AuIn$_3$ (Pm$\bar{3}$n), constrained to the AuTl$_3$ lattice by GGA-PBE → density of states within about 0.2 eV of the Fermi level 0.402 states/eV per atom
VPt$_2$Se$_6$, isolated sheet by r²SCAN → net magnetic moment 0.11 μB/atom
ZrMo$_5$N$_6$ (C2/m) by GGA-PBE → volume 10.5 Å³/atom
InAlTe3 (P63/mmc) by SevenNet-0 (machine-learned potential) → volume 32.4 Å³/atom
BaSrZr$_2$O$_6$ (Amm2), +2.4% strain along [001], no Poisson relaxation by DFT-LDA → mean electron effective mass 0.53 m_e
TiNb$_3$Co$_8$ (P$\bar{4}$m2) by GGA-PBEsol → lattice constant a 4.676 Å, lattice constant c 6.613 Å, density 9.164 g/cm³, mean distance to the nearest neighbour 2.459 Å
Ge$_3$SnS$_2$Te$_2$ (P4/mmm) by r²SCAN → volume 25.0 Å³/atom
ZnAg$_2$Sn (Fm$\bar{3}$m) by GGA-PBEsol → formation energy 0.09 eV/atom
PdNi3GeSi3 (Pm) by GGA-PBEsol → lattice constant a 5.300 Å, lattice constant b 3.371 Å, lattice constant c 5.756 Å, density 7.095 g/cm³, mean distance to the nearest neighbour 2.317 Å, β of the conventional cell 90.30 °
CsCl-type AlPd by GGA-PBEsol → lattice constant a 3.043 Å, density 7.864 g/cm³, mean distance to the nearest neighbour 2.635 Å, shortest distance from Pd to its first shell of neighbours 2.635 Å, longest distance from Pd to its first shell of neighbours 2.635 Å; vs experimental value: a = 3.046 Å (CsCl type (B2), high-temperature form, X-ray diffraction), density 7.812 g/cm³ (cubic, phase stable above 1128 K, X-ray)
H-LaBO$_3$, ε_[001] = -2%, uniaxial by GGA-PBE (remark: without LO-TO splitting) → highest zone-center phonon frequency 1232 cm-1
Al2B2N3Sb (Amm2), at 8 GPa by GGA-PBE → longest distance from Sb to its first shell of neighbours 2.892 Å, change in volume -9.133 %
Ca$_3$Hf$_3$Al$_2$C$_2$ (P$\bar{4}$m2), ε_[110] = +1%, uniaxial by revTPSS → calculated band gap 0.00 eV
ScInN2 (R-3m) by GGA-PBE → mean electronic relative permittivity 8.950
NaAlO2 (Fd-3m) by GGA-PBEsol → calculated smallest direct gap 1.419 eV
SnSi$_6$C$_7$ (R3m), (0001) biaxial strain, ε = +2% by GGA-PBEsol → volume 11.5 Å³/atom
NaLiFe$_4$O$_6$ (P$\bar{3}$m1) by MACE-MPA-0 (machine-learned potential) (remark: without LO-TO splitting) → highest zone-center phonon frequency 494 cm-1
Hf8C5 (R-3m), +1% biaxial strain in the (0001) plane by SevenNet-0 (machine-learned potential) → energy relative to the unstrained cell 2.870 meV/atom, mean in-plane stress, positive in tension 2.974 GPa
Ni$_2$Co$_5$Pt$_3$ (P3m1) by EAM (force field) → lowest optical phonon at the zone centre (negative if imaginary) 33.66 cm⁻¹
ordered Ga$_{0.5}$Al$_{0.5}$P (P$\bar{4}$m2), under biaxial strain of -2.4% in the (100) plane, other dimensions fixed by GGA-PBEsol → lowest optical phonon at the zone centre (negative if imaginary) 105.3 cm⁻¹
Sn$_2$OF$_2$ (C2/m), (001) biaxial strain, ε = -0.5% by DFT-LDA → mean electron effective mass 0.76 m_e
PbGe$_7$ (Pmm2) by MACE-MPA-0 (machine-learned potential) → bulk modulus 60 GPa
demicheleite-(Cl) (BiSCl) (Pnma), (001) biaxial strain, ε = -1% by DFT-LDA → mean electron effective mass 0.72 m_e
Hf$_2$Ti$_2$CN$_3$ (R3m), (0001) biaxial strain, ε = +1% by GGA-PBE → density of states within about 0.2 eV of the Fermi level 0.375 states/eV per atom, energy relative to the unstrained cell 3.367 meV/atom, mean in-plane stress, positive in tension 5.104 GPa
β-Si$_3$N$_4$, initial space group P63/m by SevenNet-0 (machine-learned potential) → volume 10.6 Å³/atom; vs experimental value: volume 10.40 Å³/atom (295 K, diffraction)
GaAl$_2$N$_3$ (P3m1), P3m1-ordered, unlike-pair fraction 17% by PET-OMat-S (machine-learned potential) → volume 11.0 Å³/atom
InTe (Fm$\bar{3}$m) by GGA-PBEsol (remark: without LO-TO splitting) → highest zone-center phonon frequency 89 cm-1
ordered Si$_{0.5}$Sn$_{0.5}$ (Pmma), under biaxial strain of +1.5% in the (001) plane, other dimensions fixed by GGA-PBE → mean distance to the nearest neighbour 2.569 Å, shortest distance from Sn to its first shell of neighbours 2.651 Å, longest distance from Sn to its first shell of neighbours 2.818 Å
Chevrel-phase Mo$_6$AgS$_8$ by GFN1-xTB (tight binding) → density of states within about 0.4 eV of the Fermi level 0.768 states/eV per atom
ordered InSb$_{0.2}$As$_{0.8}$ (R3m) by MACE-MPA-0 (machine-learned potential) → bulk modulus 48 GPa
FeRuP (Amm2), constrained to the FeCoP lattice by RPBE → density of states within about 0.2 eV of the Fermi level 0.756 states/eV per atom, spin polarisation near the Fermi level 31.12 %, largest spin moment on one atom 1.843 μB
BeTeO4 (I-4), +5.4% shear strain between [100] and [001] by GGA-PBEsol → lowest optical phonon at the zone centre (negative if imaginary) 149.4 cm⁻¹, mean electronic relative permittivity 3.134, long-wavelength refractive index (mean over directions) 1.770